Calculations on strontium zirconium tin oxide (Sr2ZrSnO6) (P4/mmm, tetragonal) with DFT (PBE) yield a volume of 14.1 Å³/atom.
With rev-vdW-DF2, we obtain for CrWP2Cl2 (P-6m2, hexagonal) (at 1.5 GPa) a volume of 15.9 Å³/atom.
Calculations on ordered TiW0.5Mo0.5Si2 (Pmm2, orthorhombic) ((001) biaxial strain, ε = -1.5%) with MACE-MPA-0 (machine-learned potential) (remark: doubtful: it relaxed to a cell whose proportions differ from the given one's by over 8%) yield a volume of 14.4 Å³/atom.
With rigid-ion Morse (force field), we obtain for theta-Al2O3 (+1% [010] uniaxial strain) a volume of 9.0 Å³/atom. Experiment gives unstrained Al2O3 (C2/m) a volume of 9.37 Å³/atom (diffraction).
With Stillinger-Weber (force field), we obtain for HgZn3Te4 (Amm2) (-3% uniaxial strain along [010]) a volume of 29.3 Å³/atom.
Calculations on cubic perovskite TiBaO3 ((110) biaxial strain, ε = +0.8%) with DFT (PBE) yield a volume of 13.1 Å³/atom. In the lab, unstrained TiBaO3 (Pm-3m) shows a volume of 12.86 Å³/atom (diffraction).
With DFT (PBEsol), we obtain for zinc indium oxide (ZnIn2O4) (I4/mmm, tetragonal) a volume of 11.9 Å³/atom.
Calculations on Ti2CO2 (I-4m2, tetragonal) (at 9 GPa) with MACE-MPA-0 (machine-learned potential) yield a volume of 11.5 Å³/atom.
Calculations on the Fe-Pt-Ni compound FePtNi2 (C2/m, monoclinic) with EAM (force field) yield a volume of 11.6 Å³/atom.
With DFT (PBEsol), we obtain for sillimanite (Al2SiO5) a volume of 10.5 Å³/atom. Experimentally, Al2SiO5 (Pnma) has a volume of 10.35 Å³/atom (diffraction).
Calculations on ordered W0.5Mo0.5N (P3m1, trigonal) (+0.75% [0001] uniaxial strain) with DFT (PBEsol) yield a volume of 11.5 Å³/atom.
With PW91, we obtain for Mg2OsH6 (Fm-3m) (+2% biaxial strain in the (111) plane) a volume of 8.5 Å³/atom.